DFT results

Within PBE0@PBE, a sheet of As4Se3S3 (+4% uniaxial strain along a shortest lattice vector) is found to have a computed bandgap of 3.3 eV. Within LDA, LaGeAs (I-4m2) is found to have a density of states within about 0.2 eV of the Fermi energy of 0.494 states/eV per atom. SnGeSi (P3m1) (uniaxially strained by -1% along [11-20]) was studied in PBEsol, where its density of states within about 0.2 eV of the Fermi energy equals 0.046 states/eV per atom, its ΔE vs. the undeformed cell equals 0.776 meV per atom and its uniaxial normal stress (compression negative) equals -0.970 GPa. Within r²SCAN, In2MoO6 (P42/mnm) is found to have an elastic Debye temperature θD of 496.6 K. Within PW91, Os2B3C (Pmn21) is found to have a density of states within about 0.4 eV of the Fermi energy of 0.375 states/eV per atom. Within PBEsol, CoNi3Si8 (Pmmm) (uniaxially strained by +1.2% along [001]) is found to have a unit-cell parameter a of 3.793 angstrom, a lattice constant b of 5.301 angstrom, a cell length c of 7.675 angstrom, a crystallographic density Dx of 4.947 g/cm3, an average distance from each atom to its closest neighbor of 2.309 angstrom and a smallest first-neighbour distance of nickel of 2.315 angstrom. Within PBE+D3, MgCd2Te3 (I-4m2) is found to have a computed smallest valence-to-conduction band gap at the same k-point of 1.187 eV. Within PBEsol, a sheet of Mo2ReS5Se (-2% uniaxial strain along a shortest lattice vector) (remark: doubtful) is found to have an electron work function of 4.4 eV. PtCu (P4/mmm) was studied in PET-OMat-S (machine-learned potential) (remark: without LO-TO splitting), where its highest Γ-point phonon frequency equals 220 cm-1. Within PBEsol, HfSi4C5 (I-4) is found to have an average volume per atom of 11 Å^3/atom. Within revTPSS, Hf2Au (I4/mmm) (uniaxially strained by -1.5% along [100]) is found to have an average volume per atom of 20 Å^3/atom. Experiment gives unstrained Hf2Au (I4/mmm) a volume of 20.19 Å³/atom (diffraction). Within r²SCAN, rhombohedral GeSe (R3m) is found to have an average volume per atom of 24 Å^3/atom. When GeSe (Pnma) is measured, the volume is 22.91 Å³/atom (diffraction). K2Hg3Ge2Te8 (C2) was studied in HSE06@PBE, where its computed bandgap equals 1.2 eV. Within rSCAN, HfMoN2 (P-6) (remark: doubtful: it includes the strain energy of another functional's geometry) is found to have a ΔEf of -1.3 eV atom⁻¹. Sc2InAlO6 (R3) was studied in WC, where its computed smallest valence-to-conduction band gap at the same k-point equals 3.920 eV. Within PET-MAD-S 1.6 (machine-learned potential), Ta2CSi (R-3m) is found to have a shear modulus (VRH average) of 81.54 GPa, a polycrystalline Young's modulus (Hill) of 216.2 GPa, an elastic stiffness coefficient c11 of 291.6 GPa, an elastic stiffness coefficient c12 of 133.1 GPa, an elastic stiffness coefficient c13 of 169.1 GPa and an elastic stiffness coefficient c33 of 355.4 GPa.